First-principles data

| Compound | Space group | Case | Method | Remark | Result | experimental value |
|---|---|---|---|---|---|---|
| Ag2HgSiSeTe3 | Cm | - | DFT-PBEsol | doubtful: the gap is so narrow that the bands may be crossed or inverted | calculated band gap 0.11 eV | - |
| Ta6NiPt | Pm-3 | - | DFT-HSE06 | - | density of states within about 0.2 eV of the Fermi level 0.685 states/eV per atom | - |
| MnNi7 | P4/mmm | - | DFT-PBEsol | - | volume 10.6 Å³/atom | - |
| AgSrBaP | F-43m | - | PET-MAD-S 1.6 (machine-learned potential) | - | longitudinal speed of sound in a polycrystal 3.581 km/s; transverse speed of sound in a polycrystal 1.983 km/s; elastic Debye temperature 213.5 K | - |
| Cu3Cr4YO12 | Im-3 | - | r²SCAN+rVV10 | doubtful | density of states within about 0.4 eV of the Fermi level 0.347 states/eV per atom; spin polarisation near the Fermi level 60.76 %; largest spin moment on one atom 1.967 μB | - |
| Ir3CoGe2 | P-6m2 | - | DFT (LDA) | - | density of states within about 0.2 eV of the Fermi level 0.636 states/eV per atom | - |
| Mo9Ta2 | C2/m | +2.25% shear strain between [001] and [010] | PET-OMat-S (machine-learned potential) | - | energy relative to the unstrained cell 2.258 meV/atom; shear stress 1.974 GPa | - |
| CaSiS3 | Pm-3m | - | GAM | - | Poisson's ratio (Hill average) 0.273; longitudinal speed of sound in a polycrystal 6.552 km/s; transverse speed of sound in a polycrystal 3.661 km/s; elastic Debye temperature 452.2 K | - |
| Sc4P2SbAsO16 | Immm | -2.4% uniaxial strain along [010] | DFT-r2SCAN | - | longest distance from Sb to its first shell of neighbours 2.048 Å; mean transverse strain 0.208 % | - |
| HfFe4Al | F-43m | spins up-up-down-down | DFT-r2SCAN | doubtful | energy relative to the parallel start 351.4 meV per Fe atom | - |
| GaMnPd2 | Fm-3m | at 20 GPa | DFT-r2SCAN | - | mean Fermi velocity 7.740 10⁵ m/s; largest spin moment on one atom 3.968 μB | - |
| NiO (nickel(II) oxide) | I4/mmm | spins up-up-down | DFT (LDA) | - | calculated band gap 0.00 eV | NiO (rocksalt (cubic), Fm-3m): band gap = 4.3 eV |
| wakefieldite (yttrium orthovanadate) | - | - | LDA+U | - | calculated band gap 3.06 eV | optical gap = 3.78 eV (at an unstated temperature, by optical absorption, on a single crystal) |
| AlGa3PAs3 | P3m1 | -1% biaxial strain in the (10-10) plane | DFT-r2SCAN | - | calculated band gap 1.20 eV | - |
| Cd4ZnSTe4 | R3m | - | DFT-r2SCAN | - | electron effective mass 0.11 m_e | - |
| Pu (plutonium) | Fddd | +3.6% biaxial strain in the (010) plane | DFT-r2SCAN | doubtful; without LO-TO splitting | highest zone-center phonon 178 cm-1 | - |
| Co4Nb2Si3 | P-3m1 | - | DFT-PBEsol | without LO-TO splitting | highest zone-center phonon 374 cm-1 | - |
| Al2NiIr2CoHf2 | P-4m2 | - | PET-OMat-S (machine-learned potential) | - | shear modulus (Hill average) 51.15 GPa; Young's modulus (Hill average) 140.6 GPa; elastic constant C11 273.8 GPa; elastic constant C12 116.7 GPa; elastic constant C13 168.6 GPa; elastic constant C33 221.6 GPa | - |
| Ni2TaMg | P4/mmm | - | DFT-r2SCAN | - | volume 14.8 Å³/atom | - |
| AgF (silver(I) fluoride) | - | ultrathin sheet | DFT (LDA) | - | work function 7.32 eV | - |
| InAlAu10Mn2 | I4/mmm | spins alternating (101) planes | DFT-PBEsol | - | volume 18.1 Å³/atom | - |
| C10H6N4O4 | Fmmm | at 1 GPa | HSE06+D3(BJ) | - | lowest optical phonon at the zone centre (negative if imaginary) 89.46 cm⁻¹ | - |
| tetragonal Nb5Ge3 | - | +0.5% biaxial strain in the (100) plane | PET-MAD-S 1.6 (machine-learned potential) | - | volume 17.0 Å³/atom | - |
| MoV2O8 | Cmm2 | +1% biaxial strain in the (010) plane | evGW0@PBEsol | - | calculated smallest direct gap 2.922 eV | - |